compound; symmetry; system; functional; result; experiment
AuInSe2; C2; -; GW (G0W0 from HSE06); theoretical minimum direct band gap 1.916 eV; -
TeAsCl; P63mc; -1.2% uniaxial strain along [1-100]; rVV10; theoretical minimum direct band gap 0.889 eV; -
tetragonal CuYTe2; I-42d, #122; cell parameters taken from CuInTe2; SCAN+rVV10; theoretical minimum direct band gap 1.361 eV; -
monoclinic SrCaZnTeO6; Cm, #8; -; HSEsol+SOC; "theoretical minimum direct band gap 4.003 eV; VRH shear modulus G 37.05 GPa; modulus of elasticity (Hill average) 102.8 GPa; VRH Poisson's ratio 0.386; aggregate compressional wave velocity V_P 5.867 km/s; polycrystalline transverse sound velocity 2.524 km/s"; -
monoclinic SrZrP2O8; C2/m, #12; -; hybrid DFT (HSE06); theoretical minimum direct band gap 5.936 eV; -
β-V2O5; P21/m; +2.4% uniaxial strain along [100], other dimensions held; rVV10; theoretical minimum direct band gap 1.760 eV; unstrained V2O5 (Pmmn): smallest direct gap = 2.3 eV (powder, diffuse reflectance)
orthorhombic aluminum sulfide; Imm2, #44; cell parameters taken from Al2Se3; PBE0; theoretical minimum direct band gap 3.986 eV; unstrained Al2S3 (P61): band gap = 4.1 eV
rhombohedral CsAcSeTe; R3m, #160; under uniaxial strain of -1.6% in the [0001] direction; r²SCAN+D3(BJ)-ATM; theoretical minimum direct band gap 2.622 eV; -